| Crystal | Space group | Case | Theory | Remark | Result | experimental value |
|---|---|---|---|---|---|---|
| GaAl4P5 | #82 | biaxial ε_∥ = -1.6%, (001) plane | PBEsol | without LO-TO splitting | maximum zone-center phonon frequency (no LO-TO splitting) 446 cm^-1 | - |
| NbCoSi | #216 | ε_[111] = +4.5%, uniaxial | PBEsol | without LO-TO splitting | maximum zone-center phonon frequency (no LO-TO splitting) 338 cm^-1 | - |
| NbS | #187 | biaxial ε_∥ = +2%, (10-10) plane | PBEsol | - | lowest q = 0 optical phonon frequency ν_opt (minus sign if imaginary) 343.6 cm^-1 | - |
| Ca2MnN2 | #12 | - | MACE-MPA-0 (machine-learned potential) | - | lowest q = 0 optical phonon frequency ν_opt (minus sign if imaginary) 128.9 cm^-1 | - |
| In5NP3As | Imm2 | - | HSE06 | - | calculated minimum vertical band gap 0.519 eV; hole effective mass (harmonic mean over directions) 0.121 mₑ | - |
| CrB-type VB | #63 | - | r2SCAN | - | volume per atom 9.0 Å^3/atom | volume = 9.16 Å³/atom (295 K, diffraction) |
| CuAu-ordered CuAlSe2 | #115 | ε_[110] = -1.6%, uniaxial | OFR2 | doubtful: the cell may not be fully relaxed | calculated band-gap energy 1.24 eV | unstrained CuAlSe2 (I-42d): band gap = 2.67 eV (295 K) |
| Na2ThAs2 | #164 | - | WC | - | CBM effective mass 0.56 mₑ | - |
| Pb2Ge3 | #12 | - | PBEsol | without LO-TO splitting | maximum zone-center phonon frequency (no LO-TO splitting) 248 cm^-1 | - |
| PdCu3 | #194 | - | PBEsol | - | basal-plane resistivity due to electron-phonon scattering at 300 K 3.140 μΩ cm; phonon-limited electrical resistivity ρ_c at 300 K 2.959 μΩ cm; electron-phonon coupling constant λ 0.120; electron mean free path λ (300 K) 29.66 nm | - |
| BaAgZn2Ga | #44 | - | optB88-vdW | doubtful: it includes the strain energy of another functional's geometry | formation enthalpy -0.31 eV atom⁻¹ | - |
| NiPd3Zn4As4 | P-43m | - | MACE-MPA-0 (machine-learned potential) | - | compression modulus 97 GPa | - |
| YGa4N5 | #87 | in the ScGa4N5 lattice | rev-vdW-DF2 | - | calculated band-gap energy 1.14 eV | - |
| HfZr2S3Te3 | Cm | - | vdW-DF3-opt1 | - | formation enthalpy -1.30 eV atom⁻¹ | - |
| TiPtCu2 | #63 | - | PBEsol | - | volume per atom 13.3 Å^3/atom | - |
| Ge3Se2S | #2 | - | rVV10 | doubtful: it relaxed to a cell whose proportions differ from the given one's by over 8% | Hill-averaged shear modulus G_H 18.06 GPa; VRH Young's modulus 45.28 GPa; highest zone-center phonon frequency of the computed cell 280.8 cm^-1; enthalpy of mixing ΔH_mix from the R-3m end members GeSe and GeS 1.065 meV per atom; Poisson's ratio (Voigt–Reuss–Hill average) 0.253 | - |